compound	symmetry	system	functional	remark	result	experimental value
hafnium molybdenum germanide (HfMoGe)	No. 62	(210) face	r2SCAN meta-GGA	-	adsorption energy of F by r2SCAN -1.756 eV	-
zinc nickel chromium oxide (Zn7Ni8CrO16)	No. 12	-	HSE06 hybrid DFT	-	energy of formation -1.45 eV per atom	-
thortveitite-type O7Sc2Si2	-	-	r2SCAN+rVV10	-	shear modulus 78 GPa; Young's modulus 204 GPa	Young's modulus = 229 GPa (beta (type C), ceramic, 300 K, nanoindentation)
magnesium zinc nickel oxide (Mg24ZnNi7O32)	No. 221	-	r2SCAN+U	-	largest atomic moment 1.65 μB; magnetisation 0.04 T; lead of parallel spins over the best other order -121 meV per magnetic atom	-
spinel CoCr2O4	-	-	r2SCAN+rVV10	-	volume 10.2 Å³ per atom	volume = 10.34 Å³/atom (diffraction)
chalcopyrite AlCuTe2	-	(110) face	the study of adsorption in HSE06+D4 (starting from r2SCAN's structures)	-	adsorption energy of CO by HSE06+D4 -0.64 eV	-
Ca2Ge7O16	No. 117	-	r2SCAN meta-GGA	without LO-TO splitting	top optical phonon 871 cm⁻¹	-
Ti4N3	R-3m	interstitial Cl	r2SCAN meta-GGA	-	binding energy of one added Cl atom -1.22 eV; volume that one added Cl atom takes up 14.2 Å³; change of the cell's net moment with one Cl atom added 0.00 μB	-
double perovskite Ba2O6SbY	-	interstitial H	derived from the study of a defect (r2SCAN, against HSE06's band edges), and from the study of self-trapping (r2SCAN, with the carrier's self-interaction removed)	-	cost of replacing a hole by a proton -0.98 eV	-
LaYTi2O6	Pmc21	-	r2SCAN+U	-	shear modulus 68 GPa; Young's modulus 181 GPa	-
Ga4Al2O9	P-3c1	-	r2SCAN meta-GGA	-	density 5.70 g/cm³; energy above competing phases 20 meV/atom; cohesive energy 5.41 eV/atom	-
AgMg2AlS4	I-42m	-	G0W0@r2SCAN (with r2SCAN's spin-orbit coupling added)	-	theoretical least direct gap by G0W0 with spin-orbit coupling 4.32 eV; theoretical excess of the least direct gap over the band gap by G0W0 with spin-orbit coupling 0.23 eV	-